Simulation summary

Li4Cd2Si2SeS5Te2 in #1 by DFT (PBEsol) -> volume 22.6 Å³ per atom
barium zincate in #33 by r2SCAN+D3(BJ) -> volume 16.8 Å³ per atom; vs observed: BaZnO2 (P3121): volume 16.84 Å³/atom (diffraction)
LuSc3Ge4 in #8 by r2SCAN meta-GGA -> volume 19.6 Å³ per atom
FePdNi3 in #2 by DFT (PBEsol) -> volume 11.5 Å³ per atom
NiAl6 in #148 by PET-OMat-S (machine-learned potential) -> volume 15.1 Å³ per atom
ZrPtPd2 in #123 by EAM (force field) -> volume 17.2 Å³ per atom
Ti6Al2O in P-3m1 by DFT (PBEsol) -> volume 14.7 Å³ per atom
MgZr5Zn4 in #123 by PET-OMAD-S (machine-learned potential) -> volume 18.5 Å³ per atom